Simulation summary

We ran r2SCAN+DMFT at 600 K with U = 3 eV and a fixed double counting on orthorhombic Ca₂Pd₂Ge in Fdd2 (u: 3.0, double counting: fixed, bands: r2scan, kelvin: 600) and found that its magnetic ions' share of the states at the poorer edge of the gap by DMFT, taken as 0 if there is no gap or a wide band sets it is 0.00 %.
When orthorhombic Sc₇GeS₅ in Cmcm is calculated with r2SCAN, the shear modulus is 55 GPa and the Young's modulus is 139 GPa.
We ran r2SCAN on Sc4Ir3 in R-3m and found that its shear modulus is 52.3 GPa and its Young's modulus is 139 GPa.
We ran r2SCAN+rVV10 on hexagonal PbSc₃N₂ in P6₃/mmc and found that its density is 6.74 g/cm³, its energy above competing phases is 0 meV/atom, its cohesive energy is 5.90 eV/atom and its states at Fermi level is 0.21 per eV per atom.
When tau-boride Sc₂Ni₂₁B₆ is calculated with r2SCAN, the formation energy is -0.36 eV per atom.
When monoclinic KBi₅S₈ in C2/m is calculated with HSE06, the volume is 29.0 Å³ per atom.
We ran r2SCAN on Heusler Co₂FeSn (remark: not an altermagnet) and found that its spin polarisation of a current along its best direction is 0.00 %, its largest altermagnetic splitting is 0.00 eV and its mean altermagnetic splitting is 0.000 eV.
We ran r2SCAN+rVV10 on zinc-blende copper monochloride and found that its bulk modulus is 61 GPa. Experiment gives it a bulk modulus of 38.1 GPa (powder, high-pressure neutron diffraction).
When trigonal Zr₃Te₂S₄ in P3m1 is calculated with r2SCAN+rVV10, the bulk modulus is 33 GPa.
We ran the relaxation of a second structure type (r2SCAN+rVV10) on wurtzite lithium chloride and found that its calculated change of the functional's gap to the rock-salt form is 0.69 eV and its change of volume to the rock-salt form is -18.4 %.
When orthorhombic LiSrCaGe₃ in Fmmm is calculated with derived from r2SCAN and from the RPA on formation and cohesion (on r2SCAN's orbitals), the excess of the RPA's formation energy over the functional's is 0.061 eV per atom.
When orthorhombic ScFe₆Ga₆ in Immm is calculated with r2SCAN, the density is 7.37 g/cm³, the energy above competing phases is -24 meV/atom, the cohesive energy is 4.05 eV/atom and the states at Fermi level is 0.40 per eV per atom.
When Rb2KAlO3 in C2/m is calculated with r2SCAN+rVV10, the density is 3.70 g/cm³ and the cohesive energy is 4.31 eV/atom.
We ran PBEsol on γ-Nb₄N₃ and found that its net magnetic moment is 0.00 μB per atom.
We ran r2SCAN on tetragonal TiMnSb in P4/nmm and found that its formation energy is -0.40 eV per atom.
When β1-trinickel silicide is calculated with PBEsol+DMFT at 600 K with a fixed double counting, paramagnetic, the paramagnet's gap by DMFT is 0.0 eV, the mass enhancement by DMFT is 1.49, the electronic heat capacity coefficient γ by DMFT, per formula unit is 7.2 mJ/(mol K²), the largest instantaneous local moment along one axis by DMFT is 1.00 μB and the paramagnet's largest lasting local moment along one axis by DMFT is 0.07 μB. As measured, it has a band gap of 0 eV (metallic, no gap).